First-principles data

Zr5PtZn4 intermetallic (space group P4/mmm)
functional: r2SCAN
bare conduction-electron plasma energy E_p: 2.89 eV
minimum unscreened plasma energy over polarizations: 1.99 eV
energy of the lowest plasmon mode: 15.10 eV
absorptance averaged over the solar spectrum in the opaque limit: 43 %
luminous transmittance of a 10 nm thick film: 20 %
spectral width of the indefinite-permittivity range: 0.00 eV

ordered Cs1.5Na0.5ZnSn (space group Pm)
functional: HSE06
theoretical direct gap E_g^dir: 0.62 eV
theoretical E_gap with SO coupling: 0.57 eV
theoretical minimum direct band gap with spin-orbit coupling: 0.62 eV

MnIr4Al3 intermetallic (space group I4/mmm)
functional: r2SCAN
partial DOS of Mn 3d states at E_F per eV and Mn atom: 0.22
partial DOS of Ir 5d states at E_F per eV and Ir atom: 0.17
partial DOS of Al 3p states at E_F per eV and Al atom: 0.072

Mg3Ag4Ga (space group I4/mmm)
functional: r2SCAN
wavelength of the reflectance dip: 690 nm
R at the reflectance dip: 61 %

TaRhPd6 intermetallic (space group I4/mmm)
functional: r2SCAN
N(E_F): 0.72 per eV per atom

Sr10Bi3Sb3 (strontium bismuth antimonide) (space group P-62m)
functional: r²SCAN+rVV10
shear modulus: 22.3 GPa
Young's modulus (Y): 54.5 GPa
ν: 0.22
mass density: 5.24 g cm⁻³
bulk modulus −V(∂P/∂V): 31.0 GPa
A^U: 0.56

ZnScF5 (zinc scandium fluoride) (space group C2/c)
functional: r²SCAN shifted to the HSE06 gap
refractive index n (λ → ∞): 1.48
high-frequency relative permittivity: 2.18
589 nm refractive index: 1.49
optical anisotropy Δn in the long-wavelength limit: 0.038
Δn(589 nm): 0.040
Abbe's number: 79

Nb2Pd8As (niobium palladium arsenide) (space group Immm)
functional: r2SCAN
bare conduction-electron plasma energy E_p: 3.08 eV
minimum unscreened plasma energy over polarizations: 1.91 eV
energy of the lowest plasmon mode: 9.72 eV
absorptance averaged over the solar spectrum in the opaque limit: 43 %
luminous transmittance of a 10 nm thick film: 14 %
spectral width of the indefinite-permittivity range: 0.00 eV

Y5Ga2 intermetallic (space group C2/c)
functional: r2SCAN
remark: metallic, and in good metals electrons carry most of the heat
Pugh ratio (K/G): 1.78
P-wave velocity V_P: 4.39 km/s
transverse speed of sound: 2.49 km/s
average sound velocity: 2.77 km/s
T_D: 270 K
amorphous limit of the lattice thermal conductivity: 0.56 W/m-K

scheelite-type YAsO4
functional: r2SCAN
bandgap pressure coefficient α_P: 38.5 meV/GPa
theoretical bandgap volume deformation potential α_V: -6.07 eV
theoretical hydrostatic deformation potential of the lowest direct gap (dE/d ln V): -6.07 eV
bulk modulus −V(∂P/∂V): 158 GPa
measured: bulk modulus 149 GPa (powder, 295 K, synchrotron XRD in a diamond-anvil cell)

Co3Sn4 intermetallic (space group C2/m)
functional: r2SCAN
mean Bader charge on cobalt atoms: -0.30 e
mean Bader charge on tin atoms: 0.22 e

CaPt2Zn2 intermetallic (space group I4/mmm)
functional: r2SCAN
11 component of the elastic stiffness tensor in Voigt notation: 145 GPa
12 component of the elastic stiffness tensor in Voigt notation: 64.3 GPa
13 component of the elastic stiffness tensor in Voigt notation: 99.8 GPa
33 component of the elastic stiffness tensor in Voigt notation: 202 GPa
44 component of the elastic stiffness tensor in Voigt notation: 36.4 GPa
66 component of the elastic stiffness tensor in Voigt notation: 39.5 GPa